Simulation summary

According to PBEsol+D3, MgGa₂GeN₄ [Pmm2] ((001)-plane biaxial strain: +2%) has a volume of 11.8 A^3/atom.
At the PBE level, SbGaN2 [P3m1] (remark: doubtful: the gap is so narrow that the bands may be inverted) shows an average electron effective mass of 0.80 m_e.
According to PBEsol, AlVO₃ [Pm-3m] (remark: without LO-TO splitting) has a highest-frequency Γ mode without LO–TO splitting of 905 cm^-1.
According to LDA, Na₅InSe₂S₂ [P2₁] (uniaxial strain ∥ [001]: +1%) has an average electron effective mass of 0.21 m_e.
According to PBEsol, VW₄Ge₃Si₇ [Cm] has a formation energy per atom of -0.33 eV per atom.
According to PBE+D3(BJ), Al₂SeS [P-6m2] ((0001)-plane biaxial strain: +3%) (remark: doubtful: the result may have an error that comes from the set-up or the analysis) has an average electron effective mass of 0.72 m_e.
At the RPBE+D3 level, antifluorite Li₂Te shows a lowest zone-centre optic mode frequency (negative when imaginary) of 254.4 cm^-1, an orientationally averaged electronic relative permittivity ε_r,∞ of 4.969, a directionally averaged long-wavelength refractive index of 2.229 and a refractive index difference n_e − n_o of 0.000.
At the LDA level, SnPb2SeTe2 [P-3m1] shows a volume of 30.2 A^3/atom.
According to LAK, MoSSe [Cm] ((100)-plane biaxial strain: -1.2%) has a theoretical band-gap energy of 0.95 eV. Experimentally, MoSSe (P3m1) has an optical gap of 1.68 eV (film, 1 layer, photoluminescence).
According to PBE+U, MgMnZn₈O₁₀ [P3m1] has a theoretical k-mesh bandgap (can be wider than the actual bandgap, values under 0.1 eV given as 0) of 0.00 eV.
At the PBE level, KSn₄P₃O₁₂ [R3c] ((0001)-plane biaxial strain: +2.4%) (remark: doubtful: the cells may differ in a second way, such as a distortion that only some of them made, so their differences needn't come from the stated change) shows a m_h* (harmonic average over directions) of 2.322 m_e, an E_strained − E_unstrained of -0.088 meV atom⁻¹ and an average in-plane stress (tensile positive) of 0.488 GPa.
At the BLYP level, In₃GaSbAs₃ [R3m] shows a theoretical band-gap energy of 0.00 eV.
According to PBEsol, InAlAsSb [Pmm2] has a G_VRH of 27.21 GPa and a Young's modulus (Voigt–Reuss–Hill average) of 69.97 GPa.
At the optB88-vdW level, AgGaSSe [R3m] shows a theoretical band-gap energy of 0.00 eV. As measured, AgGaSSe (alloy, I-42d) has a band gap of 2.33 eV (nanostructure, UV-vis absorption edge extrapolation).
According to HSE06@PBE, a sheet of Bi3SbTe6 has a CBM depth below vacuum of 4.29 eV.
According to PBE, Hg2Zn6S7Se [P3m1] has a volume of 22.1 A^3/atom.
At the PBE+D3(BJ) level, HfSeS [P-3m1] (-4.5% equibiaxial strain in (0001), other strain components zero) shows an average in-plane stress (tensile positive) of -7.962 GPa.
According to PBEsol, simple cubic Bi (remark: doubtful: it includes the strain energy of another functional's geometry) has a relative energy vs. the R-3m polymorph of 32.83 meV atom⁻¹.
At the SevenNet-l3i5 (machine-learned potential) level, L10 NiFe [P4/mmm] (+3% biaxial strain in the (100) plane) shows a lowest zone-centre optic mode frequency (negative when imaginary) of 153.5 cm^-1.
According to r2SCAN, BaSr₂Zr₃O₉ [P4/mmm] has a formation energy per atom of -3.62 eV per atom.
At the PBE level, Ca₃In₂ [P4/mbm] (remark: without LO-TO splitting) shows a highest-frequency Γ mode without LO–TO splitting of 179 cm^-1.
At the PBE+D3(BJ) level, In6Ga6TeS2Se9 [P31m] (+3.6% biaxial strain in the (0001) plane, other dimensions held) shows an E_strained − E_unstrained of 18.18 meV atom⁻¹ and an average in-plane stress (tensile positive) of 2.831 GPa.
At the PBE level, Mg₂Zn₃Te₅ [R3m] shows a formation energy per atom of -0.61 eV per atom.
At the HSE06@PBE level, MgZnSe₂ [P3m1] ((0001)-plane biaxial strain: -0.8%) shows a theoretical direct band gap of 2.674 eV.
At the SCAN level, Bi₃AlO₆ [Cm] (remark: doubtful) shows a m_h* (harmonic average over directions) of 0.894 m_e.
According to PBEsol, InScN₂ [Pna2₁] (remark: doubtful) has a m_h* (harmonic average over directions) of 2.463 m_e.
At the PBE level, GeSi3 [P3m1] (+3% biaxial strain in the (0001) plane, other dimensions held) (remark: without LO-TO splitting) shows a highest-frequency Γ mode without LO–TO splitting of 451 cm^-1. As measured, Si0.75Ge0.25 (diamond-type random alloy, Fd-3m) has a highest zone-centre phonon of 502 cm⁻¹ (film, 300 K, Raman scattering).
At the AM05 level, CsCl [Pm-3m] ((110)-plane biaxial strain: -1.5%) shows an E_strained − E_unstrained of 1.615 meV atom⁻¹ and an average in-plane stress (tensile positive) of -0.524 GPa.
According to WC, δ2-MoN has a DOS within ~0.2 eV of E_F of 0.454 states/eV per atom and a ⟨v_F⟩ of 7.094 10⁵ m/s.
According to r2SCAN, HfNbTi₂Si₄ [Pmmm] (10 GPa) has a DOS within ~0.2 eV of E_F of 0.468 states/eV per atom.
According to SevenNet-l3i5 (machine-learned potential), wurtzite GaN [P63mc] has a second-order elastic constant C44 of 82.78 GPa, a ν (Hill average) of 0.271, an empirically predicted hardness H_V of 14.32 GPa, a longitudinal wave velocity of the polycrystalline aggregate of 7.132 km s⁻¹, a shear sound speed (polycrystalline) of 4.000 km s⁻¹ and a Debye temperature (elastic) of 583.4 K. Experimentally, it has a C44 of 105 GPa (wurtzite, single crystal, bulk), a Poisson's ratio of 0.255 (isotropic average of measured elastic constants), a Knoop hardness of 10.8 GPa (wurtzite, 300 K), a longitudinal speed of sound of 8 km/s (wurtzite), a transverse speed of sound of 4.44 km/s (from the single-crystal elastic constants) and a Debye temperature of 600 K (wurtzite).
According to PBEsol, Ag₅CuSn₂ [Pm] (uniaxial strain ∥ [001]: +0.5%) has a longest Ag–neighbour distance in the first coordination sphere of 3.032 Å.